When KSn4P3O12 (R3c) (-2.4% biaxial strain in the (0001) plane) is calculated with PBE, the lattice constant a is 9.852 Å, the c is 25.47 Å, the calculated density is 3.717 g/cc, the average distance from each atom to its closest neighbor is 1.735 Å, the shortest O–neighbor distance in the first coordination shell is 1.550 Å and the longest center-to-vertex distance in the O coordination polyhedron is 1.560 Å. In experiments on unstrained KSn4P3O12 (R3c), the density is 3.999 g/cm³ (X-ray density, X-ray diffraction). In experiments on unstrained KSn4P3O12 (R3c), a = 9.734, c = 24.475 Å (293 K, diffraction). We ran r²SCAN+rVV10 on Na4Mn4PAs3 (Pmm2) and found that its DOS near EF (about ±0.4 eV) is 0.549 states/eV per atom, its spin polarisation in the vicinity of the Fermi level is -14.95 % and its largest on-site spin moment is 2.516 μB. When MoAsI (Pnma) is calculated with PBE+D3(BJ), the DOS near EF (about ±0.4 eV) is 0.607 states/eV per atom. When TiSiC2 (P3m1) is calculated with PBE, the calculated minimum direct band gap is 0.963 eV. We ran SevenNet-l3i5 (machine-learned potential) on rock-salt zinc selenide and found that its arithmetic mean of the Voigt and Reuss shear moduli is 31.71 GPa, its E_Hill is 82.67 GPa, its elastic stiffness constant C11 is 105.5 GPa, its elastic stiffness constant C12 is 52.47 GPa and its elastic stiffness constant C44 is 35.72 GPa. Measurements on ZnSe (F-43m) find a shear modulus of 28.5 GPa (polycrystal) and a Young's modulus of 70 GPa. We ran GFN1-xTB (tight binding) on BN (Fmm2) (-3.6% biaxial strain in the (010) plane, other dimensions held) and found that its softest optical mode frequency at q = 0 (negative if unstable) is 571.5 cm-1. We ran LDA on strontium titanate (R3m) (remark: without LO-TO splitting) and found that its top zone-centre optical mode is 558 cm-1. When SrTiO3 (cubic perovskite, Pm-3m) is measured, the highest zone-centre phonon is 546 cm⁻¹ (earlier experimental reports). When stishovite (SiO2) (P42/mnm) is calculated with LAK, the hole effective mass (harmonic mean over directions) is 1.274 m₀. When Cs2Rb2Cl3Br (P4mm) (+1.6% biaxial strain in the (100) plane) is calculated with PBE, the cell volume per atom is 36.6 Å³ per atom. We ran PBE on pyrite-type tin dioxide (remark: doubtful) and found that its calculated band-gap energy is 0.69 eV. Experiment gives SnO2 (P42/mnm) a band gap of 3.6 eV (n-type). We ran PBEsol on MnNF (Pmn21) (-2% uniaxial strain along [001]) and found that its DOS near EF (about ±0.4 eV) is 0.528 states/eV per atom, its spin polarisation in the vicinity of the Fermi level is -31.85 %, its largest on-site spin moment is 2.931 μB, its strain-induced change in total energy is 1.116 meV/atom and its uniaxial stress σ (positive in tension) is -1.540 GPa. When Ba2FeMoO6 (P4/mmm) (P4/mmm order with 33% unlike pairs) is calculated with PBEsol, the net magnetic moment μ is 0.37 μB/atom. Experimentally, Ba2FeMoO6 (cubic double perovskite) has a saturation moment per atom of 0.36 μB (polycrystal, slight Fe/Mo disorder, annealed 1300 C, magnetization). When MnFePdPt (Pmm2) is calculated with r²SCAN (remark: not the ground state), the net magnetic moment μ is 1.98 μB/atom. When LuYZrTa (Pmm2) is calculated with TPSS, the calculated band-gap energy is 0.00 eV. When CsO (Immm) (+1% uniaxial strain along [001]) is calculated with PBEsol, the lattice constant a is 4.275 Å, the length of lattice vector b is 6.348 Å, the c is 7.522 Å, the calculated density is 4.845 g/cc, the average distance from each atom to its closest neighbor is 2.206 Å and the shortest Cs–neighbor distance in the first coordination shell is 2.919 Å. When CsO (Immm) is measured, a = 4.322, b = 6.43, c = 7.517 Å (diffraction, on the paper's own axes). When unstrained CsO (orthorhombic, Immm) is measured, the density is 4.7 g/cm³. When B3N2P (Imm2) is calculated with LDA, the me* is 0.29 m₀. When GeSb2Se2Te2 (Imm2) is calculated with PBE, the cell volume per atom is 30.5 Å³ per atom. When rock-salt tin telluride (Fm-3m) is calculated with SevenNet-l3i5 (machine-learned potential) (remark: doubtful: it includes the strain energy of another functional's geometry), the formation energy per atom is -0.29 eV per atom. Measurements on it find a formation enthalpy of -60.7 kJ/mol, or -0.315 eV/atom (298 K). We ran PBEsol on Fe2PtPd (P4/mmm) and found that its lattice constant a is 3.793 Å, its c is 3.694 Å, its calculated density is 12.91 g/cc, its average distance from each atom to its closest neighbor is 2.647 Å, its shortest Pt–neighbor distance in the first coordination shell is 2.647 Å and its longest center-to-vertex distance in the Pt coordination polyhedron is 2.682 Å. When ordered Ti0.5Zr0.5Ge (P-6m2) is calculated with PBEsol (remark: without LO-TO splitting), the top zone-centre optical mode is 311 cm-1. We ran PBEsol on Mo4SeTe7 (P3m1) (-1% uniaxial strain along [1-100]) (remark: doubtful) and found that its me* is 0.56 m₀. When pyrochlore ytterbium titanate ((001) in-plane biaxial strain of +1.5%) is calculated with PBEsol (remark: without LO-TO splitting), the top zone-centre optical mode is 780 cm-1. We ran LDA on MgZn2O3 (Cm) and found that its shortest Mg–neighbor distance in the first coordination shell is 1.940 Å and its longest center-to-vertex distance in the Mg coordination polyhedron is 1.955 Å. When ordered InSe0.75S0.25 (P-6m2) is calculated with PBE+D3 (remark: doubtful: it includes the strain energy of another functional's geometry), the relative energy taking the P3m1 atomic ordering with 17% unlike-species pairs as zero is 0.068 meV/atom. We ran GFN1-xTB (tight binding) on ordered Si0.5Ge0.5 (C2/m) ((100) in-plane biaxial strain of +0.75%) and found that its cell volume per atom is 23.3 Å³ per atom. We ran PBEsol on lithium nickel oxide (P4/mmm) ((110) in-plane biaxial strain of +0.75%) and found that its cell volume per atom is 7.8 Å³ per atom. When HfZrV2S8 (P2/m) (spin-paired calculation) is calculated with r²SCAN+rVV10 (remark: doubtful: it includes the strain energy of another functional's geometry), the energy relative to the ferromagnetically initialized configuration is 240.0 meV per V atom. When Sc5BN6 (P3m1) is calculated with r²SCAN, the calculated density is 3.342 g/cc, the average distance from each atom to its closest neighbor is 1.971 Å, the lattice constant a is 3.473 Å, the c is 15.20 Å and the average Sc-site bond length (4 nearest neighbors) is 2.089 Å. When Cu2PbSiO6 (R3) is calculated with PBEsol, the formation energy per atom is -1.20 eV per atom. We ran PBEsol on SiC (Amm2) (+2% biaxial strain in the (001) plane) and found that its lattice constant a is 3.149 Å, its length of lattice vector b is 6.412 Å, its c is 8.853 Å, its calculated density is 2.980 g/cc, its average distance from each atom to its closest neighbor is 1.804 Å and its shortest C–neighbor distance in the first coordination shell is 1.654 Å. In the lab, unstrained SiC (α (hexagonal), P63mc) shows a density of 3.21 g/cm³. When Hf2ZrSe6 (P-31m) (at p = 6 GPa) is calculated with PBE+D3(BJ), the cell volume per atom is 21.5 Å³ per atom. When Ge2BiSbTe5 (Cm) is calculated with PET-OMat-S (machine-learned potential), the formation energy per atom is -0.10 eV per atom.